{"formula": "AgH2Zr2", "sg": "No. 139", "xc": "r²SCAN+D3", "density [g cm⁻³]": 7.27, "signed distance to the hull of all other phases (positive above) [meV/atom]": 93, "DOS at EF [per eV per atom]": 0.70}
{"formula": "KPO2F2", "sg": "Pnma", "xc": "r²SCAN+rVV10", "cell volume per atom [Å³ per atom]": 14.7, "experiment": "volume 15.87 Å³/atom (diffraction)"}
{"formula": "AlMoNbO7", "sg": "No. 146", "xc": "r²SCAN, on the structure from r²SCAN", "electronic contribution to the dielectric constant (r2SCAN)": 2.86}
{"formula": "K2NiF4-type Rb2ZnF4", "sg": "I4/mmm", "xc": "HSEsol", "formation energy per atom [eV per atom]": -2.75}
{"formula": "CoCuO5Rb3", "sg": "No. 1", "xc": "r2SCAN", "density [g cm⁻³]": 3.83, "signed distance to the hull of all other phases (positive above) [meV/atom]": 38, "cohesive energy [eV per atom]": 3.81}
{"formula": "CoCs2NiO4", "sg": "No. 82", "xc": "r²SCAN+U", "magnetization M [μB/atom]": 0.12}
{"formula": "CaO5Ti2", "sg": "No. 2", "xc": "r2SCAN", "magnetization M [μB/atom]": 0.00}
{"formula": "LiO3V", "sg": "No. 64", "xc": "r²SCAN+rVV10", "incompressibility [GPa]": 57}
{"formula": "CIrW2", "sg": "No. 187", "xc": "PBE", "density [g cm⁻³]": 18.33, "signed distance to the hull of all other phases (positive above) [meV/atom]": 53, "cohesive energy [eV per atom]": 8.17, "DOS at EF [per eV per atom]": 0.40}
{"formula": "GeLuPt", "sg": "No. 189", "xc": "r2SCAN", "density [g cm⁻³]": 13.53, "signed distance to the hull of all other phases (positive above) [meV/atom]": 78, "cohesive energy [eV per atom]": 5.73, "DOS at EF [per eV per atom]": 0.41}
{"formula": "KMn3O6", "sg": "No. 11", "xc": "r2SCAN", "magnetization M [μB/atom]": 0.00}
{"formula": "Ac2MnNiO6", "sg": "No. 225", "xc": "PBE+U", "computed minimum direct band gap [eV]": 1.56}
{"formula": "Cu5LuS4", "sg": "No. 26", "xc": "HSE06", "computed energy band gap [eV]": 1.92}
{"formula": "Al7Ti6", "sg": "No. 166", "xc": "r2SCAN", "density [g cm⁻³]": 3.79, "signed distance to the hull of all other phases (positive above) [meV/atom]": 43, "cohesive energy [eV per atom]": 4.50, "DOS at EF [per eV per atom]": 0.49}
{"formula": "L12 MnZn3", "sg": "No. 221", "xc": "r2SCAN", "formation energy per atom [eV per atom]": -0.10}
{"formula": "Ce3Cu3Sb4", "sg": "I-43d", "xc": "r²SCAN+rVV10", "formation energy per atom [eV per atom]": -0.87}
{"formula": "CeRu6B5", "sg": "P-6", "xc": "r2SCAN", "density [g cm⁻³]": 9.44, "cohesive energy [eV per atom]": 6.34, "DOS at EF [per eV per atom]": 0.542}
{"formula": "Mn3O4Sr", "sg": "No. 121", "xc": "r2SCAN", "density [g cm⁻³]": 4.88, "signed distance to the hull of all other phases (positive above) [meV/atom]": 77, "cohesive energy [eV per atom]": 4.97}
{"formula": "KYCo2O6", "sg": "P4/mmm", "xc": "r2SCAN", "magnetization M [μB/atom]": 0.47}
{"formula": "AlKS2", "sg": "No. 122", "xc": "PBE", "formation energy per atom [eV per atom]": -1.28}
{"formula": "BCrO7V", "sg": "No. 1", "xc": "r²SCAN+U", "density [g cm⁻³]": 2.31}
{"formula": "K5V10O4F17", "sg": "Cmmm", "xc": "r²SCAN+U", "largest local moment [Bohr magnetons]": 2.25, "saturation magnetization [T]": 0.00}
{"formula": "NiSe4V2", "sg": "No. 12", "xc": "r2SCAN", "cell volume per atom [Å³ per atom]": 18.8, "experiment": "volume 17.41 Å³/atom (diffraction)"}
{"formula": "OsSi2Tb", "sg": "No. 63", "case": "no spin", "xc": "PBE", "cell volume per atom [Å³ per atom]": 18.0}